At the RPA@r2SCAN level, ZrTe (Fm-3m, cubic) shows a formation energy of -0.65 eV per atom.
According to MS-B86bl, InGa2AlO6 (R-3, rhombohedral) (at 10 GPa) has a volume of 10.2 Å³ per atom.
According to GAM, Ba2Zn2AsSbF2 (P4mm, tetragonal) (-1.5% uniaxial strain along [100]) has a calculated band gap of 0.16 eV.
According to WC, W (Im-3m) has a density of states within about 0.2 eV of the Fermi level of 0.468 states/eV per atom, a mean Fermi velocity of 8.146 10⁵ m/s, a Drude plasma energy (mean over directions) of 7.760 eV and a resistivity times mean free path, ρλ (mean over directions) of 8.003 10⁻¹⁶ Ω m². In experiments on it, the plasma energy is 7 eV (infrared surface-wave interferometry). In experiments on W (Im-3m), the product of resistivity and mean free path is 10.1 10⁻¹⁶ Ω m² (film, by Fuchs' model, Fuchs-Sondheimer fit of resistivity against thickness).
According to PET-OMat-S (machine-learned potential), ScNi2In (Fm-3m, cubic) has a formation energy of -0.44 eV per atom.
At the DFT (PBEsol) level, GaAl2As2Sb (I-4m2, tetragonal) shows a bulk modulus of 64 GPa.
At the DFT (PBEsol) level, Co2Fe (C2/c, monoclinic) shows a density of states within about 0.2 eV of the Fermi level of 1.119 states/eV per atom, a spin polarisation near the Fermi level of -46.51 % and a largest spin moment on one atom of 2.515 μB.
At the r2SCAN meta-GGA level, MgIn2Cl4 (C2/m) shows a mean electronic relative permittivity of 3.942 and a long-wavelength refractive index (mean over directions) of 1.985.
At the r2SCAN meta-GGA level, In4PAsSb2 (Pmm2, orthorhombic) (-0.5% biaxial strain in the (001) plane) shows a lattice constant a of 4.425 Å, a lattice constant b of 4.426 Å, a lattice constant c of 12.59 Å, a density of 5.447 g/cm³, a mean distance to the nearest neighbour of 2.694 Å and a shortest distance from As to its first shell of neighbours of 2.663 Å.
At the DFT (PBEsol) level, Zn7Se6Te (R3m, rhombohedral) (remark: without LO-TO splitting) shows a highest zone-center phonon of 242 cm⁻¹.
At the r2SCAN meta-GGA level, MgPt5P (P4/mmm, tetragonal) shows a calculated band gap of 0.00 eV.
According to DFT (PBEsol), Hg2Ge2P3As (C2, monoclinic) has a formation energy of 0.01 eV per atom.
According to r2SCAN meta-GGA, ZnAlAsS (R3m, rhombohedral) (remark: without LO-TO splitting) has a highest zone-center phonon of 410 cm⁻¹.
According to DFT (PBEsol), Li2GeSe2Te (Imm2, orthorhombic) (-1.5% biaxial strain in the (001) plane) has a calculated smallest direct gap of 1.220 eV.
At the DFT (PBEsol) level, Zr2N (P-31m, trigonal) shows a volume of 15.6 Å³ per atom.
According to DFT (PBEsol), Hf2NbCN2 (Imm2, orthorhombic) has a phonon-limited resistivity at 300 K of 26.1 μΩ cm.
According to DFT (PBEsol), Ta2NiSi2 (Immm, orthorhombic) has a bulk modulus of 231 GPa.
According to DFT (PBEsol), Sc2ZnC (P63/mmc) has a density of states within about 0.2 eV of the Fermi level of 0.934 states/eV per atom, a shear modulus (Hill average) of 25.72 GPa, a Young's modulus (Hill average) of 69.54 GPa, an elastic constant C11 of 153.8 GPa, an elastic constant C12 of 62.63 GPa and an elastic constant C13 of 44.20 GPa.
According to vdW-DF2, Hf3TaRh2 (P4/mmm, tetragonal) has a density of states within about 0.2 eV of the Fermi level of 0.735 states/eV per atom.
According to DFT (PBEsol), BaSr5Se2Te4 (C2/m, monoclinic) has a hole mass (harmonic mean over directions) of 0.371 m_e, a shear modulus (Hill average) of 22.83 GPa, a Young's modulus (Hill average) of 56.94 GPa, a highest zone-centre vibration of the computed cell of 148.6 cm⁻¹, an energy of mixing from Sr3SeTe2 and Ba3SeTe2 in the Immm structure of 5.145 meV/atom and a Poisson's ratio (Hill average) of 0.247.
At the r2SCAN meta-GGA level, Zr2InN (P6_3/mmc, hexagonal) shows a lattice constant a of 3.292 Å, a lattice constant c of 14.90 Å, a density of 7.395 g/cm³, a mean distance to the nearest neighbour of 2.486 Å, a shortest distance from Zr to its first shell of neighbours of 2.275 Å and a longest distance from Zr to its first shell of neighbours of 2.275 Å. Experiment gives it a = 3.27, c = 14.83 Å (MAX phase) and a density of 7.53 g/cm³ (hexagonal, X-ray density).
At the TM level, full-Heusler TiRu2Ge shows a volume of 13.7 Å³ per atom.
According to HSE06 hybrid DFT, anti-Ruddlesden-Popper Ca4Sb2O (I4/mmm, tetragonal) has a density of 3.890 g/cm³, a mean distance to the nearest neighbour of 2.687 Å, a lattice constant a of 4.686 Å, a lattice constant c of 16.32 Å and a mean distance from the Ca site to its first shell of neighbours of 3.042 Å. As measured, it has a = 4.677, c = 16.342 Å (diffraction).
At the DFT (PBEsol) level, Nb3W5 (Pmm2) shows a density of states within about 0.2 eV of the Fermi level of 0.793 states/eV per atom, a shear modulus (Hill average) of 79.76 GPa, a Young's modulus (Hill average) of 217.3 GPa, a Poisson's ratio (Hill average) of 0.362, a longitudinal speed of sound in a polycrystal of 4.957 km/s and a transverse speed of sound in a polycrystal of 2.305 km/s.